First-principles data

When D022 VAl3 is calculated with PBE+D3, the total magnetic moment per atom is 0.0 Bohr magnetons per atom.
We ran optB88-vdW on tetragonal Zr2Ga [I4/mcm] and found that its total magnetic moment per atom is 0.0 Bohr magnetons per atom.
We ran rVV10 on Gd2O3 [Ia-3] and found that its total magnetic moment per atom is 0.0 Bohr magnetons per atom.
Experimentally, MnV2O4 (Fd-3m) has a saturation moment per atom of 0.293 μB (spinel, 4 K). We ran r2SCAN+rVV10 on spinel MnV2O4 and found that its total magnetic moment per atom is 0.4 Bohr magnetons per atom.
When szomolnokite (FeSO4·H2O) is calculated with RPBE (remark: in its own antiferromagnetic order), the total magnetic moment per atom is 0.0 Bohr magnetons per atom.
We ran HSEsol on cubic perovskite KNiF3 (remark: in its own antiferromagnetic order) and found that its total magnetic moment per atom is 0.0 Bohr magnetons per atom.
When MnPS3 [C2/m] is calculated with LAK (remark: in its own antiferromagnetic order), the total magnetic moment per atom is 0.0 Bohr magnetons per atom.
We ran revPBE on Heusler Pd2TiSn [Fm-3m] and found that its total magnetic moment per atom is 0.0 Bohr magnetons per atom.
We ran r2SCAN+D3 on MnSiO3 clinopyroxene (remark: D3 may have made this false; in its own antiferromagnetic order) and found that its total magnetic moment per atom is 0.0 Bohr magnetons per atom.
When CeSn3 [Pm-3m] is calculated with PBE0, the total magnetic moment per atom is 0.0 Bohr magnetons per atom.
When alpha-Sc is calculated with HSE06, the total magnetic moment per atom is 0.7 Bohr magnetons per atom.
We ran r2SCAN0 on tetragonal CeRhIn5 [P4/mmm] and found that its total magnetic moment per atom is 0.0 Bohr magnetons per atom.
We ran r2SCAN+rVV10 on Sc2Al [P63/mmc] and found that its total magnetic moment per atom is 0.3 Bohr magnetons per atom.
When orthorhombic CsGdCdSe3 [Cmcm] is calculated with HSE06+D3 (remark: in its own antiferromagnetic order), the total magnetic moment per atom is 0.0 Bohr magnetons per atom.
Measurements on CoS2 (Pa-3) find a saturation moment per atom of 0.28 μB (pyrite). When pyrite CoS2 is calculated with revPBE, the total magnetic moment per atom is 0.3 Bohr magnetons per atom.
When CeCoIn5 [P4/mmm] is calculated with revPBE, the total magnetic moment per atom is 0.1 Bohr magnetons per atom.
We ran vdW-DF2 on δ-MoN [P6_3mc] and found that its total magnetic moment per atom is 0.0 Bohr magnetons per atom.
When tistarite (Ti2O3) is calculated with LDA, the total magnetic moment per atom is 0.0 Bohr magnetons per atom.
Experimentally, HgCr2Se4 (Fd-3m) has a saturation moment per atom of 0.8 μB (spinel). When cubic HgCr2Se4 [Fd-3m] is calculated with B3LYP, the total magnetic moment per atom is 0.9 Bohr magnetons per atom.
We ran B3LYP on LiTi2O4 spinel and found that its total magnetic moment per atom is 0.1 Bohr magnetons per atom.
When RbOs2O6 [Fd-3m] is calculated with RPBE, the total magnetic moment per atom is 0.0 Bohr magnetons per atom.
We ran HSEsol on B2 CoAl (remark: in its own antiferromagnetic order) and found that its total magnetic moment per atom is 0.0 Bohr magnetons per atom.
We ran BEEF-vdW on calcite-type FeBO3 (remark: in its own antiferromagnetic order) and found that its total magnetic moment per atom is 0.0 Bohr magnetons per atom.
When B2 TiNi [Pm-3m] is calculated with LDA, the total magnetic moment per atom is 0.0 Bohr magnetons per atom.
When monoclinic NaCrSi2O6 [C2/c] is calculated with vdW-DF2 (remark: in its own antiferromagnetic order), the total magnetic moment per atom is 0.0 Bohr magnetons per atom.
We ran LAK on Th2S3 [Pnma] and found that its total magnetic moment per atom is 0.1 Bohr magnetons per atom.
When MnPSe3 [R-3] is calculated with PBE0 (remark: in its own antiferromagnetic order), the total magnetic moment per atom is 0.0 Bohr magnetons per atom.
When Mn5Si3O12 [Ia-3d] is calculated with HSE06+D3 (remark: D3 may have made this false), the total magnetic moment per atom is 1.1 Bohr magnetons per atom.
When CuAl2O4 spinel is calculated with LAK, the total magnetic moment per atom is 0.1 Bohr magnetons per atom.
When ilmenite CoTiO3 is calculated with revTPSS (remark: in its own antiferromagnetic order), the total magnetic moment per atom is 0.0 Bohr magnetons per atom.
When cubic perovskite RbCoF3 is calculated with revPBE (remark: in its own antiferromagnetic order), the total magnetic moment per atom is 0.0 Bohr magnetons per atom.
In experiments on BiMnO3 (C2/c), the saturation moment per atom is 0.72 μB (monoclinic distorted perovskite, ceramic, 5 K, magnetometry). We ran rev-vdW-DF2 on BiMnO3 [C2/c] and found that its total magnetic moment per atom is 0.8 Bohr magnetons per atom.